Computed values

USiS [P4/nmm, no. 129], +0.8% biaxial strain in the (001) plane | r²SCAN (remark: doubtful) | volume 20.4 Å³ per atom [experimental value: unstrained USiS (P4/nmm): volume = 19.59 Å³/atom (diffraction)]
C4H4TlI3N2 [P-1, no. 2] | SevenNet-0+D3(BJ) (machine-learned potential) | volume 18.9 Å³ per atom
Ti2NbPt [Ama2] | r²SCAN | volume 16.3 Å³ per atom
C12H12N2S2 [P-1, no. 2] | HSE06+D3 | volume 10.4 Å³ per atom
Nb3Ru4In [R-3m, no. 166], +0.75% biaxial strain in the (0001) plane | PBEsol | volume 15.7 Å³ per atom
Y4CoNi3Ga8 [Cm, no. 8] | PBEsol | volume 16.7 Å³ per atom
PbSe [P63mc, no. 186] | r2SCAN+rVV10 | volume 32.0 Å³ per atom [experimental value: PbSe (Fm-3m): volume = 28.45 Å³/atom (120 K, diffraction)]
Au8In [I4/mmm, no. 139] | LDA | volume 17.1 Å³ per atom
Cs2PtF6 [P-3m1, no. 164] | CHGNet 0.3.0 (machine-learned potential) | volume 20.3 Å³ per atom
Ag2CuSn [P4/mmm, no. 123] | r2SCAN+rVV10 | volume 17.0 Å³ per atom
MnCu5Sb [P4/mmm, no. 123] | LDA | volume 13.6 Å³ per atom
Zr4CoPt3Ge4 [Pm, no. 6] | PBEsol | volume 16.4 Å³ per atom
Hf2Zr2RuRh3 [Pm, no. 6], Amm2 order with 40% unlike pairs | MACE-MPA-0 (machine-learned potential) | volume 18.0 Å³ per atom
Mg5CrNi2O8 [P4/mmm, no. 123] | MACE-MPA-0 (machine-learned potential) | volume 9.7 Å³ per atom
L12 TiPd3, +1.2% biaxial strain in the (111) plane | r²SCAN | volume 15.0 Å³ per atom [experimental value: unstrained TiPd3 (Pm-3m): volume = 13.94 Å³/atom (diffraction)]
Ta3HfO8 [Cmmm, no. 65] | MACE-MPA-0 (machine-learned potential) | volume 10.5 Å³ per atom
ZrTa2SnSe8 [P2/m, no. 10], +1% uniaxial strain along [010] | SCAN+rVV10 (remark: doubtful: the cells may differ in a second way, such as a distortion that only some of them made, so their differences needn't come from the stated change) | volume 25.0 Å³ per atom
Hg8SeTe7 [Fmm2] | Stillinger-Weber (force field) | volume 33.0 Å³ per atom
TiReS4 [P-3m1, no. 164], at 1 GPa | rev-vdW-DF2 | volume 18.0 Å³ per atom
Sr3Ta2TiO9 [P-3m1, no. 164] | HSE06 | volume 12.7 Å³ per atom
LaFCl2 [R3m, no. 160], +1% uniaxial strain along [1-100] | PBEsol+D3 (remark: doubtful: it relaxed to a cell whose proportions differ from the given one's by over 8%) | volume 22.0 Å³ per atom
TiMo3Al8 [Pm, no. 6] | PET-MAD-S 1.6 (machine-learned potential) | volume 15.7 Å³ per atom
Sr2NiO2Cl2 [I4/mmm], no spin | PBEsol | volume 17.0 Å³ per atom
Sc4PdPt2Ga [R-3m, no. 166], +0.75% uniaxial strain along [0001] | r²SCAN | volume 18.1 Å³ per atom